DFT results

HSE03 predicts that a (111) slab of cuprite (Cu2O) (9.8 Å thick film) has a calculated minimum direct energy gap of 1.636 eV. Experimentally, bulk Cu2O (cuprite, Pn-3m) has a band gap of 2.2 eV. PET-MAD-S 1.6 (machine-learned potential) predicts that orthorhombic WMo2Si6 in C222, no. 21 has a G_H of 139.3 GPa, a modulus of elasticity (Hill average) of 334.6 GPa and a Poisson's ratio from the Hill-averaged bulk and shear moduli of 0.202. PBE gives the (11-20) surface of VNbN2 in P3m1 (7.8 Å film) an average nearest-neighbor distance of 1.912 Å, a geometric slab thickness excluding atomic radii of 6.552 Å and a smallest interatomic separation of 1.833 Å. vdW-DF predicts that a (111) slab of L12-ordered Fe3Pd (8.5 Å thick film) has a magnetic moment of 2.14 μB/atom. PBEsol gives a neutral N vacancy (next to 2 Ge and 1 Si) in Ge3Si3N8 in P-6 (28-atom cell) an average outward relaxation of the first-neighbor shell around the defect of -0.068 Å and a maximum atomic displacement in the host lattice of 0.145 Å. PBE gives a Ga(i)× center in hexagonal GaN (36-atom simulation cell) a total spin magnetic moment of the cell of 0.925 Bohr magnetons and a maximum site-projected spin moment of 0.118 Bohr magnetons. PW91 predicts that a (11-20) slab of rhombohedral Sb (19.5 Å thick film) (remark: doubtful: it includes the strain energy of another functional's geometry) has a γ_surf of 0.38 J/m^2. PBEsol predicts that a (100) film of Mg5ZnO6 (thickness ≈ 13 Å, Cd substituted for the outermost Mg) has a CBM depth below vacuum of 4.31 eV. PBE predicts that rhombohedral CdZnSnGeO6 in R3, no. 146 has an atomic volume of 12.1 Å3/atom. rev-vdW-DF2 gives monoclinic FeC2N2Te2 in C2/m, no. 12 a hole eff. mass (directional harmonic avg.) of 2.039 m_e. PET-OMat-S (machine-learned potential) gives a Ti(Cr)× center in rhombohedral TiCrC2 in R-3m, no. 166 (28-atom cell, chemical potentials of the pure elements) a ΔE_f of -1.89 eV. PBEsol gives a Ni(Sn)× center in rhombohedral Ni4AuCuSn2 in R-3m, no. 166 (32-atom simulation cell) a density of states within about 0.4 eV of the Fermi energy of 0.690 states/eV per atom. PBE predicts that Ti2CN in Imm2 (remark: doubtful) has a density of states within about 0.4 eV of the Fermi energy of 0.610 states/eV per atom. RPBE gives a (100) film of CsNa2BO3 (thickness ≈ 9 Å, S substituted for the outermost O) a calculated minimum direct energy gap of 1.890 eV. HSE06@PBE predicts that a (010) slab of monoclinic GaAlAs2 in Cm, no. 8 (6.0 Å thick film) has a CBM depth below vacuum of 4.73 eV. MACE-MPA-0 (machine-learned potential) predicts that a V(Nb)× center in tetragonal NbC in I4/mmm, no. 139 (32-atom supercell at -0.8% equibiaxial strain parallel to (001), Nb-rich growth conditions) has a ΔE_f of 4.36 eV. PBE gives a C(i)× center in rhombohedral SnSi4C5 in R3m, no. 160 (30-atom cell, chemical potentials of the pure elements) a ΔE_f of 5.15 eV. rSCAN predicts that the (101) surface of KInTe2 in I4/mcm (8.5 Å film) has a CBM depth below vacuum of 3.41 eV. PBE0@PBE predicts that cubic BaZrO3 in Pm-3m has a calculated largest gap near E_F of 5.686 eV and a calculated occupied-unoccupied gap of 5.686 eV. Measurements on it find a band gap of 5.0 eV (perovskite, powder, optical spectroscopy). SCAN predicts that the (11-20) surface of GaAl4P5 in R3m (5.8 Å film) (remark: doubtful: it includes the strain energy of another functional's geometry) has a γ_surf of 1.10 J/m^2. HSE06 gives a (11-20) slab of rhombohedral BaHfN2 in R3m, no. 160 (9.1 Å thick film) a CBM depth below vacuum of 2.16 eV. r2SCAN predicts that monoclinic Y6ScGaN8 in C2/m, no. 12 has a lattice constant a of 22.03 Å, a b lattice parameter of 3.369 Å, a lattice constant c of 5.906 Å and a β angle of the conventional unit cell of 95.94 degrees. LDA predicts that monoclinic Mo4S3Se5 in Pm, no. 6 has a hole eff. mass (directional harmonic avg.) of 0.931 m_e. PBEsol gives a (100) slab of orthorhombic W2CoPtP2 in Pmn21, no. 31 (7.9 Å thick film) (remark: doubtful: it includes the strain energy of another functional's geometry) a γ_surf of 2.27 J/m^2.